Computed values

* CdIn2Se4 (I-42m): r²SCAN+rVV10 static dielectric constant ε0 10.3
* Ni2FeSbO6 (R3): r²SCAN+U, with HSE06's ε∞ static dielectric constant ε0 12.6
* monoclinic Ca2Sn3O8 (C2/m): r²SCANh static dielectric constant ε0 8.7
* orthorhombic Sc2W3O12: HSE06 hybrid DFT static dielectric constant ε0 7.3
* monoclinic Li4FeSi2O7 (Cc): r²SCAN+U, with HSE06's ε∞ static dielectric constant ε0 6.9
* CaC2-type BaO2: r2SCAN meta-GGA static dielectric constant ε0 14.0 [expt.: static permittivity = 10.7 (C11, at 2 MHz)]
* rhombohedral InAsO3 (R3m): PBE0 static dielectric constant ε0 7.1
* AlSb(BO3)2 (R-3): r2SCAN meta-GGA static dielectric constant ε0 25.1
* orthorhombic NaMgVO4 (Cmcm): r²SCAN+U static dielectric constant ε0 12.8
* monoclinic Sr5W3O14 (Cc): HSE06 hybrid DFT static dielectric constant ε0 26.6
* Sr2GeO4 (P21/c): r2SCAN meta-GGA static dielectric constant ε0 12.2
* orthorhombic ordered Hg0.25Zn0.75S (Pmn2_1): r²SCANh static dielectric constant ε0 10.0
* Zr3TiSn4O12 (Pm): HSE06 hybrid DFT static dielectric constant ε0 27.2
* orthorhombic BaPbO3: r²SCAN0 static dielectric constant ε0 22.8
* orthorhombic ordered GaSe0.5S0.5 (Pnma): r²SCAN+rVV10 static dielectric constant ε0 8.4
* Na3SbO4 (P2/c): r²SCANh static dielectric constant ε0 9.8
* 1:2 ordered perovskite Ba3MgNb2O9: r²SCANh static dielectric constant ε0 37.4 [expt.: static permittivity = 32 (microwave measurement)]
* chalcopyrite ZnGeP2: HSEsol static dielectric constant ε0 11.3 [expt.: static permittivity = 11.48 (chalcopyrite)]
* Cu2CdSiS4 (Pmn21): HSE06 hybrid DFT static dielectric constant ε0 8.4
* TbCu3S3 (R-3): r2SCAN meta-GGA static dielectric constant ε0 15.5
* orthorhombic LaLuO3: HSE06 hybrid DFT static dielectric constant ε0 32.2 [expt.: static permittivity = 22 (perovskite, single crystal)]
* monoclinic Rb2Ti6O13 (C2/m): r²SCANh static dielectric constant ε0 34.2
* monoclinic Rb2Zn2O3 (C2/m): r2SCAN meta-GGA static dielectric constant ε0 10.7
* orthorhombic Sr4GaON3 (Pbca): r2SCAN meta-GGA static dielectric constant ε0 26.5